Calculated properties

Sn₂Rh₃La₃Sb [Amm2, no. 38] was studied in GGA-PBEsol, where its formation energy equals -0.94 eV/atom.
An atomically thin sheet of titanium(IV) sulfide [P3̄m1, no. 164] (1 layer) was studied in RPBE (remark: doubtful: it includes the strain energy of another functional's geometry), where its formation energy equals -1.20 eV/atom.
HgCsSbSe₃ [Cmc2₁, no. 36] was studied in LDA, where its formation energy equals -0.54 eV/atom.
Within r²SCAN, ordered Ge₀.₃₇₅Si₀.₆₂₅ [Amm2, no. 38] is found to have a formation energy of 0.01 eV/atom.
Within r²SCAN, an atomically thin sheet of WNbSe₄ [C2/m, no. 12] (1 layer) (remark: doubtful: it includes the strain energy of another functional's geometry) is found to have a formation energy of -0.74 eV/atom.
An atomically thin sheet of ordered GaTe₀.₅Se₀.₅ [Cm, no. 8] (1 layer) was studied in PBE+D3(BJ), where its formation energy equals -0.35 eV/atom.
HfCs₂S₃ [P2₁/m, no. 11] was studied in GGA-PBEsol, where its formation energy equals -1.48 eV/atom.
Within GGA-PBEsol, ordered TiGe₀.₅Si₁.₅ [C2, no. 5] is found to have a formation energy of -0.62 eV/atom.
Within GGA-PBEsol, GaInO₃ [R3̄, no. 148] (remark: doubtful: it includes the strain energy of another functional's geometry) is found to have a formation energy of -1.76 eV/atom.
L10 CuNi [P4/mmm, no. 123] was studied in GGA-PBE (remark: doubtful: it includes the strain energy of another functional's geometry), where its formation energy equals 0.08 eV/atom.
TiVZrHf₂N₅ [Imm2, no. 44] was studied in GGA-PBE (remark: doubtful: it includes the strain energy of another functional's geometry), where its formation energy equals -1.56 eV/atom.
Within optB88-vdW, Ni₃Co₃PdFe₂ [P31m, no. 157] (remark: doubtful: it includes the strain energy of another functional's geometry) is found to have a formation energy of 0.06 eV/atom.
Within GGA-PBEsol, marcasite-type ruthenium ditelluride is found to have a formation energy of -0.35 eV/atom. Measurements on RuTe2 (Pa-3) find a formation enthalpy of -121.1 kJ/mol (powder, 298.15 K, Knudsen effusion mass spectrometry at 860-1030 K).
delafossite AgAlO2 [R-3m] was studied in SevenNet-l3i5 (machine-learned potential), where its formation energy equals -1.96 eV/atom.
Within SevenNet-l3i5 (machine-learned potential), Al₂InScO₆ [P3̄m1, no. 164] is found to have a formation energy of -2.77 eV/atom.
Within r²SCAN, Ge₁₃Si [R3m, no. 160] is found to have a formation energy of 0.01 eV/atom.
Ni2GeSi [Pmc21] was studied in GGA-PBEsol, where its formation energy equals -0.47 eV/atom.
Within GGA-PBEsol, chromium tetraboride [Immm, no. 71] is found to have a formation energy of -0.34 eV/atom.
Pd3PtGe4 [Pm] was studied in GGA-PBE, where its formation energy equals -0.47 eV/atom.
Within AM05, TiZr₃Ge₄Si₄ [C222, no. 21] (remark: doubtful: it includes the strain energy of another functional's geometry) is found to have a formation energy of -0.63 eV/atom.
An atomically thin sheet of Ta₃Br₈ was studied in PET-OMAD-S (machine-learned potential), where its formation energy equals -1.01 eV/atom.
AlGaIn₂SbAs₃ [Pmm2, no. 25] was studied in LDA, where its formation energy equals -0.23 eV/atom.
VWGe2Si2 [P4/mmm] was studied in GGA-PBEsol, where its formation energy equals -0.28 eV/atom.
ordered Sn₀.₅Si₀.₅ [Imm2, no. 44] was studied in PET-OMat-S (machine-learned potential), where its formation energy equals 0.14 eV/atom.
ordered Sn₀.₂₅Si₀.₇₅ [P2/m, no. 10] was studied in LDA (remark: doubtful: it includes the strain energy of another functional's geometry), where its formation energy equals 0.11 eV/atom.
ordered Al₀.₆Ga₀.₄P [I4̄m2, no. 119] was studied in LDA, where its formation energy equals -0.55 eV/atom.
Within GGA-PBE, GaAlN2 [P3m1] is found to have a formation energy of -0.90 eV/atom.
Within SevenNet-l3i5 (machine-learned potential), defect chalcopyrite zinc indium telluride is found to have a formation energy of -0.40 eV/atom.
Within GGA-PBE, Tl2AgTiF6 [Fm-3m] is found to have a formation energy of -2.27 eV/atom.
Within LDA, an atomically thin sheet of CrTa₃Te₈ (remark: not the ground state) is found to have a formation energy of -0.21 eV/atom.
Within GGA-PBE, aluminum orthophosphate [P2₁, no. 4] is found to have a formation energy of -2.56 eV/atom. Experimentally, AlPO4 (phase not stated) has a formation enthalpy of -1733.8 kJ/mol (single crystal, 298 K).
AlMoSi [P3₂12, no. 153] was studied in LDA (remark: doubtful: it includes the strain energy of another functional's geometry), where its formation energy equals -0.45 eV/atom.